DFT results

We ran r2SCAN+U shifted to the HSE06 gap on orthorhombic FrMnAlF6 (Imma, no. 74) and found that its na(589 nm) is 1.50, its refractive index nb at 589 nm is 1.50 and its RI at 589 nm (along c) is 1.49.
When orthorhombic Sc3Mg2Hf2 (Cmmm, no. 65) is calculated with DFT-r2SCAN, the Drude plasma frequency is 2.44 eV, the square root of the mean-square Fermi velocity is 2.90 ×10⁵ m/s, the interconnect figure of merit ρλ is 26.2 ×10⁻¹⁶ Ω m², the ωp,min is 1.79 eV, the max. plasma freq. is 2.85 eV and the ρλ product along the best axis is 22.6 ×10⁻¹⁶ Ω m².
When rhombohedral ZnGaAsS (R3m, no. 160) is calculated with DFT-r2SCAN, the elastic modulus c11 is 139 GPa, the elastic modulus c12 is 45.2 GPa, the elastic modulus c13 is 36.6 GPa, the elastic modulus c33 is 148 GPa, the elastic modulus c44 is 35.9 GPa and the elastic modulus c14 is -12.8 GPa.
When monoclinic Rb3CuO2 (P2_1/c, no. 14) is calculated with r2SCAN with spin–orbit coupling, the valence-band spin splitting is 0.00 meV, the α (VB spin splitting) is 0.00 eV Å, the spin-splitting energy ΔE (CB) is 0.00 meV and the conduction-band spin-splitting coefficient α is 0.00 eV Å.
When orthorhombic Y8Rh3Pt2 (Cmmm, no. 65) is calculated with DFT-r2SCAN, the Drude plasma frequency is 3.33 eV, the square root of the mean-square Fermi velocity is 3.43 ×10⁵ m/s, the interconnect figure of merit ρλ is 17.0 ×10⁻¹⁶ Ω m², the ωp,min is 2.90 eV, the max. plasma freq. is 3.62 eV and the ρλ product along the best axis is 14.5 ×10⁻¹⁶ Ω m².
We ran r2SCAN shifted to the HSE06 gap on Sm(OH)2Cl (Pnma) and found that its static refractive index n(0) is 1.81, its ion-clamped dielectric constant is 3.26, its index of refraction n for 589 nm light is 1.83, its optical birefringence (λ → ∞) is 0.035, its birefringence (λ = 589 nm) is 0.038 and its Abbe no. is 52.
When Ag3(CO3)2 (P-1) is calculated with r2SCAN+rVV10, the largest sphere-integrated spin magnetic moment is 0.30 μB.
When Sb2Te3 (R-3m) is measured, the longitudinal speed of sound is 2.95 km/s (polycrystal, 300 K, resonant ultrasound), the transverse speed of sound is 1.75 km/s (polycrystal, 300 K, resonant ultrasound) and the mean speed of sound is 1.85 km/s (powder, 20 K, Debye average from the Debye level in nuclear inelastic scattering). When Sb2Te3 (trigonal, R-3m) is measured, the Debye temperature is 160 K (80 K). When trigonal Sb2Te3 (P-3m1, no. 164) is calculated with r2SCAN+rVV10, the K/μ is 1.86, the longitudinal wave speed cL is 2.87 km s⁻¹, the shear-wave speed cs is 1.61 km s⁻¹, the average elastic wave velocity vm is 1.79 km s⁻¹, the Debye temperature is 165 K and the minimum lattice thermal conductivity is 0.33 W/(m K).
We ran r2SCAN+rVV10 on C10H8N2O8Se2V2 (P-1) and found that its effective mass mn* for electrons 2° away from [011] is 5.6 m₀ and its effective electron mass at 2° to the a* axis is 21 m₀.
When TiCu2P2 (P63/mmc) is calculated with DFT-r2SCAN, the minimum copper–phosphorus bond distance d_min is 2.26 Å and the minimum titanium–phosphorus bond distance d_min is 2.59 Å.
When tetragonal La2TiPt3Si4 (P-4m2, no. 115) is calculated with DFT-r2SCAN, the mean atomic volume is 19 Å³/atom.
When monoclinic Ca2Mg3Au2 (C2/m, no. 12) is calculated with DFT-r2SCAN, the theoretical electronic band gap is 0.0 eV.
When SrCo2Ga (P63/mmc) is calculated with DFT-r2SCAN, the number of electrons in occupied 3d states per Co atom is 7.9, the mean energy of the filled cobalt 3d states measured from the Fermi level is -2.32 eV, the number of electrons in occupied 4s states per Ga atom is 1.4, the mean energy of the filled gallium 4s states measured from the Fermi level is -7.02 eV, the number of electrons in occupied 4p states per Ga atom is 3.0 and the mean energy of the filled gallium 4p states measured from the Fermi level is -2.73 eV.
We ran r2SCAN+U+rVV10 on monoclinic CsMn2InCl6 (C2/c, no. 15) and found that its number of electrons in occupied 5p states per Cs atom is 6.0, its Cs 5p-band center vs. VBM (occupied states) is -7.67 eV, its number of electrons in occupied 3d states per Mn atom is 5.2, its Mn 3d-band center vs. VBM (occupied states) is -3.58 eV, its number of electrons in occupied 5s states per In atom is 1.9 and its In 5s-band center vs. VBM (occupied states) is -2.04 eV.
We ran DFT-r2SCAN on NdRu4Sb12 (Im-3) and found that its imaginary part of the interband dielectric function at 3 eV is 24 and its imaginary part of the interband dielectric function at 5 eV is 12.
We ran r2SCAN with spin–orbit coupling on monoclinic K2Tl3InBr6 (C2/m, no. 12) and found that its valence-band spin splitting is 0.00 meV, its α (VB spin splitting) is 0.00 eV Å, its spin-splitting energy ΔE (CB) is 0.00 meV and its conduction-band spin-splitting coefficient α is 0.00 eV Å.
We ran DFT-r2SCAN on tetragonal YRh4CuGa2 (P4/mmm, no. 123) and found that its average Y Bader charge is 1.61 e, its average Rh Bader charge is -0.65 e, its average Cu Bader charge is 0.20 e and its average Ga Bader charge is 0.40 e.
When K2Ir3O9 (I23) is calculated with DFT-r2SCAN, the formation energy from the elements is -1.1 eV/atom.
When rhombohedral ScInTe2 (R-3m, no. 166) is calculated with r2SCAN+rVV10, the formation energy from the elements is -1.0 eV/atom.
When tetragonal Rb3NiF7 (P4/mbm, no. 127) is calculated with r2SCAN with spin–orbit coupling, the valence-band spin splitting is 0.00 meV, the α (VB spin splitting) is 0.00 eV Å, the spin-splitting energy ΔE (CB) is 0.00 meV and the conduction-band spin-splitting coefficient α is 0.00 eV Å.
We ran r2SCAN+rVV10 on rhombohedral Cs3Tb3PuS8 (R-3m, no. 166) and found that its net moment of the non-4f electrons is 4 μB per formula unit and its magnetization μ₀M without 4f moments is 0.10 T.
When cubic Ni6Sn2B (Fm-3m, no. 225) is calculated with DFT-r2SCAN, the N(EF) including spin-orbit coupling is 0.60 per eV per atom.
We ran DFT-r2SCAN on monoclinic Ca3HfZr2As6 (C2/m, no. 12) and found that its formation energy from the elements is -1.4 eV/atom.
We ran DFT-r2SCAN on tetragonal Ti8Nb2CrSb5 (I422, no. 97) and found that its mean atomic volume is 18 Å³/atom.
We ran r2SCAN+rVV10 on BaYPdSe3 (Pnma) and found that its minimum palladium–selenium bond distance d_min is 2.48 Å, its minimum yttrium–selenium bond distance d_min is 2.83 Å and its minimum barium–selenium bond distance d_min is 3.23 Å.
We ran r2SCAN+rVV10 on monoclinic Ca5YSe6 (C2/m, no. 12) and found that its ⟨ε2^inter⟩ (800–2500 nm) is 0.10.
When monoclinic La3Rh2Ga3 (C2/m, no. 12) is calculated with DFT-r2SCAN, the imaginary part of the interband dielectric function at 3 eV is 13 and the imaginary part of the interband dielectric function at 5 eV is 8.0.
When tetragonal Cu6NbWTe8 (P-4m2, no. 115) is calculated with r2SCAN+rVV10, the net magnetization is 0.026 T and the spin polarisation P(EF) is 69 %.
When tetragonal Ba2Pt3AuZn4 (P-4m2, no. 115) is calculated with DFT-r2SCAN, the formation energy from the elements is -0.7 eV/atom.
When trigonal Li2CeF6 (P-31m, no. 162) is calculated with DFT-r2SCAN, the theoretical electronic band gap is 3.2 eV.
We ran DFT-r2SCAN on Sc2Zr3 (R-3m) and found that its principal component of the electric field gradient at the scandium site is -2.15 ×10²¹ V/m², its EFG asymmetry parameter η at the Sc site is 0.00, its magnitude of e²qQ/h at the Sc site is 11.4 MHz and its highest nuclear quadrupole resonance frequency of scandium is 2.45 MHz.
When monoclinic Zr3TiN (C2/m, no. 12) is calculated with DFT-r2SCAN, the average Zr Bader charge is 0.47 e, the average Ti Bader charge is 0.57 e and the average N Bader charge is -1.97 e.